When AgSn2Ti6 (space group P-62m, #189) is calculated with PBEsol (remark: without LO-TO splitting), the top zone-centre optical mode is 273 cm^-1.
We ran TASK on BiLiTe2 (space group R-3m, #166) and found that its theoretical band gap E_g is 1.9 eV.
We ran r²SCAN on Sb2ScAlO6 (space group R3m) and found that its ρ_calc is 5.245 g/cm3, its mean distance to the closest neighbouring atom is 1.955 angstrom, its lattice parameter a is 5.612 angstrom, its lattice constant c is 14.33 angstrom, its mean interatomic distance between aluminum and its 6 nearest neighbouring atoms is 1.952 angstrom and its mean interatomic distance between scandium and its 6 nearest neighbouring atoms is 2.125 angstrom.
When Sc3GeSe2 (space group Immm) (+3% uniaxial strain along [100]) is calculated with LDA, the DOS near E_F (about ±0.2 eV) is 0.332 states/eV per atom, the energy difference ΔE with respect to the unstrained lattice is 6.363 meV per atom and the stress along the uniaxial loading direction (positive for tension) is 3.502 GPa.
We ran GAM on AgNa2NbO4 (space group I-42m, #121) and found that its bulk elastic modulus is 48 GPa.
When AsBa4BrSe2 (space group P2/m, #10) is calculated with GLLB-SC, the theoretical band gap E_g is 1.9 eV.
We ran MACE-MPA-0 (machine-learned potential) on CdHgMg2Se4 (space group I-4, #82) and found that its volume per atom is 29 A^3/atom.
When N3NbTiZr (space group P3m1, #156) is calculated with PBEsol, the C33 is 466.0 GPa, the C44 is 219.1 GPa, the isotropic Poisson ratio (VRH) is 0.260, the isotropic aggregate V_P is 8.506 km s⁻¹, the S-wave velocity of the polycrystalline material is 4.843 km s⁻¹ and the Θ_D (elastic) is 731.4 K.
We ran GW (G0W0@r2SCAN) on LaO3Sc (space group P21/m, #11) and found that its theoretical band gap E_g is 5.3 eV. As measured, LaO3Sc (Pnma) has a band gap of 6.0 eV (onset of optical conductivity).
When BaC3Ca2N6 (space group C2/m, #12) is calculated with PET-OMAD-S (machine-learned potential), the volume per atom is 16 A^3/atom.
When TiCo4Ga (space group F-43m) is calculated with r²SCAN (remark: doubtful), the min. optical phonon freq. at Γ (imag. as negative) is 118.3 cm^-1.
We ran vdW-DF3-opt2 on TaWGe2Si2 (space group C2/m) and found that its DOS near E_F (about ±0.2 eV) is 0.264 states/eV per atom.
We ran HSE06 on MoRh (space group P4/mmm) and found that its volume per atom is 14 A^3/atom.
We ran PBEsol on AlSnY (space group P-6m2, #187) (in the LaAlSn lattice) and found that its min. optical phonon freq. at Γ (imag. as negative) is -69.76 cm^-1.
We ran TM on MoNbAl6 (space group C2/m) and found that its DOS near E_F (about ±0.2 eV) is 0.223 states/eV per atom, its spin polarization near the Fermi level is 11.45 % and its maximum spin magnetic moment on a single atom is 0.453 μ_B.
When 3R-MoSe2 (+0.75% [11-20] uniaxial strain) is calculated with PBEsol on HSE06 bands with spin–orbit coupling (remark: doubtful), the average hole mobility perpendicular to the stress at 300 K is 168.6 cm² V⁻¹ s⁻¹.
We ran r²SCAN on GaTaO4 (space group Cmmm) (+1% uniaxial strain along [100]) and found that its energy difference ΔE with respect to the unstrained lattice is 1.775 meV per atom and its stress along the uniaxial loading direction (positive for tension) is 5.476 GPa.
We ran MACE-MPA-0 (machine-learned potential) on Sr2TaNO3 (space group Cmcm) (-3.6% biaxial strain in the (010) plane) and found that its volume per atom is 14 A^3/atom.
When CdSTe2Zn2 (space group I-4m2, #119) (-3% [001] uniaxial strain) is calculated with Stillinger-Weber (force field), the energy difference ΔE with respect to the unstrained lattice is 3.601 meV per atom and the stress along the uniaxial loading direction (positive for tension) is -1.399 GPa.
We ran PBEsol on InGaAl2N4 (space group I-42m) (+1.2% biaxial strain in the (001) plane) and found that its energy difference ΔE with respect to the unstrained lattice is 2.154 meV per atom and its mean in-plane stress (negative in compression) is 2.567 GPa.
We ran PBEsol0 on PbSeSnTe (space group Pmn21, #31) and found that its theoretical min. direct gap is 1.447 eV.
We ran HSE06 on Hf3SnH (space group Pm-3m) and found that its DOS near E_F (about ±0.2 eV) is 0.648 states/eV per atom.
When Nb2VW3 (space group P4/mmm, #123) is calculated with HISS, the theoretical band gap E_g is 0.0 eV.
When Al2BrClSe2 (space group Cm, #8) is calculated with rVV10, the formation enthalpy is -1.2 eV per atom.
When CoSi (space group R-3m, #166) is calculated with vdW-DF-cx, the DOS near E_F (about ±0.2 eV) is 0.755 states/eV per atom and the average Fermi velocity is 3.479 10⁵ m/s.
We ran PBEsol on RuTiV2 (space group F-43m, #216) and found that its DOS near E_F (about ±0.2 eV) is 1.112 states/eV per atom, its average Fermi velocity is 3.854 10⁵ m/s, its isotropic shear modulus μ (Hill approximation) is 65.73 GPa, its E_Hill is 178.9 GPa, its C11 is 344.8 GPa and its C12 is 149.2 GPa.
When orthorhombic Cu2S4SiZn (-1.5% (001) biaxial strain) is calculated with r²SCAN, the energy difference ΔE with respect to the unstrained lattice is 4.437 meV per atom and the mean in-plane stress (negative in compression) is -2.687 GPa.
When Al2PtRu2Ti (space group Cmmm, #65) is calculated with r²SCAN, the volume per atom is 14 A^3/atom.
We ran r²SCAN on CF2N2Sr2 (space group P-3m1, #164) and found that its CBM effective mass is 0.61 m0.
When BaLaRh2Ge2 (space group P4mm) is calculated with PET-OMAD-S (machine-learned potential), the bulk elastic modulus is 59 GPa.
When wolframite-type O4ScTa (-0.75% (010) biaxial strain) is calculated with SevenNet-0 (machine-learned potential), the energy difference ΔE with respect to the unstrained lattice is 1.181 meV per atom and the mean in-plane stress (negative in compression) is -2.115 GPa.
When Ir3Nb (space group R-3m, #166) is calculated with r²SCAN, the bulk elastic modulus is 341 GPa.